DFT results

C6Cl6 (P-1) / r²SCAN+rVV10 / enthalpy of formation: -0.13 eV atom⁻¹; vs experiment: C6Cl6 (P21/c): formation enthalpy = -127.6 kJ/mol (298 K, quoted from CRC Handbook)